{"compound": "Al2Ga", "space_group": "P-3m1, #164", "system": "[0001] axis strained uniaxially by +1.5%", "method": "PBEsol+SOC", "density of states N(E) averaged over approximately EF ± 0.2 eV [states/eV per atom]": 0.389, "Fermi velocity averaged over the Fermi surface [10⁵ m/s]": 14.48}
{"compound": "In2Ru3Mn3C2", "space_group": "P4mm, #99", "system": "sheared by +2.4% between the [001] and [110] axes", "method": "DFT-PBEsol", "density of states N(E) averaged over approximately EF ± 0.2 eV [states/eV per atom]": 0.650, "degree of spin polarisation around EF [%]": -20.76, "maximum site-projected spin moment [μ_B]": 2.539, "strain energy [meV per atom]": 2.113, "shearing stress (τ) [GPa]": 2.232}
{"compound": "PtGe2", "space_group": "Pnnm, #58", "system": "biaxially strained by +0.5% in the (100) plane", "method": "DFT-PBE", "density of states N(E) averaged over approximately EF ± 0.2 eV [states/eV per atom]": 0.372, "strain energy [meV per atom]": 0.419, "mean biaxial stress (tension positive) [GPa]": 0.677}
{"compound": "AlB2-type YB2", "system": "ε = +1.5% along [1-100], all other strain components zero", "method": "optB88-vdW", "density of states N(E) averaged over approximately EF ± 0.2 eV [states/eV per atom]": 0.309, "Fermi velocity averaged over the Fermi surface [10⁵ m/s]": 6.088}
{"compound": "FeB", "space_group": "Pnma, #62", "system": "ferromagnetic", "method": "DFT-PBE", "density of states N(E) averaged over approximately EF ± 0.2 eV [states/eV per atom]": 0.764, "degree of spin polarisation around EF [%]": -71.44, "maximum site-projected spin moment [μ_B]": 1.249, "experiment": "FeB (Pnma): ordered moment = 1.1 μB (for Fe, 4 K, magnetisation)"}
{"compound": "SnLiSb", "space_group": "Cmc21, #36", "method": "DFT-PBE", "density of states N(E) averaged over approximately EF ± 0.2 eV [states/eV per atom]": 0.288}
{"compound": "Hg2BiCl", "space_group": "R3m", "method": "r²SCAN+D4", "density of states N(E) averaged over approximately EF ± 0.2 eV [states/eV per atom]": 0.191}
{"compound": "CoRuH3", "space_group": "Cmcm, #63", "method": "revPBE", "density of states N(E) averaged over approximately EF ± 0.2 eV [states/eV per atom]": 0.704, "degree of spin polarisation around EF [%]": -63.06, "maximum site-projected spin moment [μ_B]": 1.482}
{"compound": "A15 GaMo3", "method": "DFT (LDA)", "density of states N(E) averaged over approximately EF ± 0.2 eV [states/eV per atom]": 0.432}
{"compound": "BiWI", "space_group": "P-6m2, #187", "system": "at p = 4 GPa", "method": "DFT (LDA)", "density of states N(E) averaged over approximately EF ± 0.2 eV [states/eV per atom]": 0.872}
{"compound": "Ti2SiGe", "space_group": "C2/m", "system": "+2% biaxial strain in the (001) plane", "method": "DFT-PBE", "density of states N(E) averaged over approximately EF ± 0.2 eV [states/eV per atom]": 0.608, "strain energy [meV per atom]": 7.579, "mean biaxial stress (tension positive) [GPa]": 3.823}
{"compound": "VBiS4", "space_group": "P-6m2, #187", "system": "[11-20] axis strained uniaxially by +0.8%", "method": "DFT (LDA)", "density of states N(E) averaged over approximately EF ± 0.2 eV [states/eV per atom]": 0.794, "degree of spin polarisation around EF [%]": -27.97, "maximum site-projected spin moment [μ_B]": 0.599}
{"compound": "Pd5PtGe2Si", "space_group": "Pm, #6", "system": "ε = +2% along [100], all other strain components zero", "method": "DFT-PBE", "density of states N(E) averaged over approximately EF ± 0.2 eV [states/eV per atom]": 0.229, "strain energy [meV per atom]": 3.590, "uniaxial stress (+ tensile, − compressive) [GPa]": 3.720}
{"compound": "TaWS4", "space_group": "P-6m2", "method": "r²SCAN+rVV10", "density of states N(E) averaged over approximately EF ± 0.2 eV [states/eV per atom]": 0.374}
{"compound": "In2SbBi", "space_group": "P4mm", "system": "-1.2% biaxial strain in the (110) plane", "method": "DFT (LDA)", "remark": "doubtful", "density of states N(E) averaged over approximately EF ± 0.2 eV [states/eV per atom]": 0.284, "strain energy [meV per atom]": 1.705}
{"compound": "CuGaF2Cl2", "space_group": "P4mm", "method": "PBE+D2", "remark": "doubtful", "density of states N(E) averaged over approximately EF ± 0.2 eV [states/eV per atom]": 0.296}
{"compound": "Cu2CaSrO4", "space_group": "P4/mmm, #123", "system": "biaxially strained by -0.5% in the (001) plane", "method": "DFT-PBEsol", "density of states N(E) averaged over approximately EF ± 0.2 eV [states/eV per atom]": 0.174, "strain energy [meV per atom]": 1.014}
{"compound": "Al4N3As", "space_group": "Pmm2, #25", "system": "in the Ga4N3As lattice", "method": "DFT (r2SCAN)", "remark": "doubtful: the k-mesh, or the interpolation on it, may be too coarse", "density of states N(E) averaged over approximately EF ± 0.2 eV [states/eV per atom]": 0.101}
{"compound": "Sr2TiCrO6", "space_group": "P4/mmm", "method": "RPBE", "density of states N(E) averaged over approximately EF ± 0.2 eV [states/eV per atom]": 0.321, "degree of spin polarisation around EF [%]": 99.99, "maximum site-projected spin moment [μ_B]": 1.829}
{"compound": "CoMnZr2Se2", "space_group": "R3m, #160", "system": "biaxially strained by -1% in the (0001) plane", "method": "DFT (LDA)", "remark": "doubtful", "density of states N(E) averaged over approximately EF ± 0.2 eV [states/eV per atom]": 0.069}
{"compound": "VTaCSi", "space_group": "R3m", "system": "+2.4% biaxial strain in the (0001) plane", "method": "DFT-PBE", "density of states N(E) averaged over approximately EF ± 0.2 eV [states/eV per atom]": 0.841, "Fermi velocity averaged over the Fermi surface [10⁵ m/s]": 3.566, "strain energy [meV per atom]": 9.657, "mean biaxial stress (tension positive) [GPa]": 5.162}
{"compound": "MoSc2N2O2", "space_group": "P-6m2, #187", "method": "DFT-PBEsol", "density of states N(E) averaged over approximately EF ± 0.2 eV [states/eV per atom]": 0.388}
{"compound": "ReHfSe4", "space_group": "P2/m, #10", "system": "at p = 4 GPa", "method": "DFT-PBE", "density of states N(E) averaged over approximately EF ± 0.2 eV [states/eV per atom]": 0.472}
{"compound": "Ti5CN4", "space_group": "C2/m", "system": "+0.75% shear strain between [001] and [010]", "method": "LAK", "density of states N(E) averaged over approximately EF ± 0.2 eV [states/eV per atom]": 0.348}
{"compound": "Hg", "space_group": "P6/mmm, #191", "system": "[0001] axis strained uniaxially by -0.8%", "method": "r²SCAN+D3(BJ)", "remark": "doubtful", "density of states N(E) averaged over approximately EF ± 0.2 eV [states/eV per atom]": 0.148}
{"compound": "HfZrC2", "space_group": "P4/mmm, #123", "method": "DFT-PBEsol", "density of states N(E) averaged over approximately EF ± 0.2 eV [states/eV per atom]": 0.145}
{"compound": "FeRuTi2O6", "space_group": "R3, #146", "method": "AM05", "density of states N(E) averaged over approximately EF ± 0.2 eV [states/eV per atom]": 0.551, "degree of spin polarisation around EF [%]": -92.61, "maximum site-projected spin moment [μ_B]": 3.462}
{"compound": "Ta2N", "space_group": "I41/amd", "method": "DFT-PBE", "density of states N(E) averaged over approximately EF ± 0.2 eV [states/eV per atom]": 0.395}
{"compound": "PbSn", "space_group": "F222", "method": "DFT (LDA)", "density of states N(E) averaged over approximately EF ± 0.2 eV [states/eV per atom]": 0.530}
{"compound": "InGa3P3Sb", "space_group": "Pmm2", "system": "-1.2% uniaxial strain along [100]", "method": "optB88-vdW", "remark": "doubtful", "density of states N(E) averaged over approximately EF ± 0.2 eV [states/eV per atom]": 0.027}
{"compound": "NbVS4", "system": "two-dimensional (2D) nanosheet", "method": "DFT (LDA)", "density of states N(E) averaged over approximately EF ± 0.2 eV [states/eV per atom]": 0.880}
{"compound": "NbMoPt6", "space_group": "P-6m2", "system": "+2% uniaxial strain along [0001], other dimensions held", "method": "DFT-PBEsol", "density of states N(E) averaged over approximately EF ± 0.2 eV [states/eV per atom]": 0.564, "strain energy [meV per atom]": 7.861, "uniaxial stress (+ tensile, − compressive) [GPa]": 8.468}